Ba2SmInSe5 in Cmc2_1 | HSEsol (remark: 4f levels left out) | computed band gap: 1.9 eV
Dy4GaSbS9 in Aea2 | DFT (PBE) | lattice constant a: 13.537 Å | lattice constant b: 13.873 Å | lattice constant c: 14.194 Å [measured: a = 13.476, b = 13.81, c = 14.011 Å (293 K, diffraction, on the paper's own axes)]